Experimentally, unstrained GeS2 (amorphous, glass) has an optical gap of 3.2 eV (approximate). TASK predicts that germanium disulfide in P4_2/nmc (+3% strain applied along the [001] axis) has a calculated band gap of 2.29 eV.
r²SCAN gives MgCaRb2Sb2 in P-4m2 (-0.5% strain applied along the [001] axis) an energy relative to the unstrained cell of 0.085 meV/atom and a uniaxial stress, positive in tension of -0.133 GPa.
r²SCAN+D4 gives C8H6I4 in P-1 a volume of 17.0 Å³/atom.
SevenNet-l3i5 (machine-learned potential) gives BiSnInMg in P4mm a bulk modulus of 43 GPa.
In experiments on PtCr (P4/mmm), the ordered moment is 2.24 μB (for Cr, neutron diffraction). PBEsol predicts that PtCr in Pmma has a density of states within about 0.4 eV of the Fermi level of 0.874 states/eV per atom and a largest spin moment on one atom of 1.514 μB.
PBEsol gives Mg2SnSiN4 in I-4 (-1% uniaxial strain along [001]) a static permittivity of 9.5.
r²SCAN+rVV10 gives SnMnCd in P4/nmm (remark: not the ground state) an energy of formation of -0.04 eV/atom.
PBEsol predicts that Sc4Pb3O9 in R3 has a mean electron mass of 0.47 m_e.
When SiO2 (P3121) is measured, the volume is 12.58 Å³/atom (diffraction). HSE06 predicts that pyrite-type SiO2 in Pa-3 has a volume of 7.2 Å³/atom.
r²SCAN gives AgRh3Ir2 in P3m1 a volume of 14.5 Å³/atom.
PBEsol gives ordered Tl2Cd0.5Hg0.5S2 in P2/m a longitudinal speed of sound in a polycrystal of 1.964 km/s, a transverse speed of sound in a polycrystal of 1.013 km/s and an elastic Debye temperature of 113.2 K.
r²SCAN predicts that MnFe2Si3 in Cmmm has a longitudinal speed of sound in a polycrystal of 7.675 km/s, a transverse speed of sound in a polycrystal of 4.482 km/s and an elastic Debye temperature of 625.9 K.
PET-MAD-S 1.6 (machine-learned potential) gives Mg2RhIn in Cmcm a volume of 17.6 Å³/atom.
PBEsol gives Al4Ga2P5As in P3m1 (remark: without LO-TO splitting) a top optical phonon of 466 cm-1.
PBEsol predicts that Si3C4 in C2/m has a volume of 10.0 Å³/atom.
TPSS gives Cr in Im-3m a density of states within about 0.2 eV of the Fermi level of 0.680 states/eV per atom and a mean Fermi velocity of 5.394 10⁵ m/s.